Simulation summary

crystal & space group & system & functional & calculated E_g^dir [eV] & observed \\
\hline
orthorhombic Ta2O5 (ditantalum pentoxide) & Cmmm & +1.6% (010) biaxial strain & DD-RSH-CAM & 4.847 & unstrained Ta2O5 (Amm2): band gap = 4.0 eV (powder, diffuse reflectance) \\
LiIn2SbTe2 & I-4m2 & -1.5% biaxial strain in the (110) plane & RS-DDH & 1.042 & - \\
rhombohedral indium aluminum arsenide In3Al2As5 & R3m & constrained to the In3Al2P5 lattice & DD-r2SCANH & 1.791 & - \\
orthorhombic barium strontium calcium oxide BaSr2CaO4 & Cmmm & -1.6% (001) biaxial strain & HSE06 & 4.260 & - \\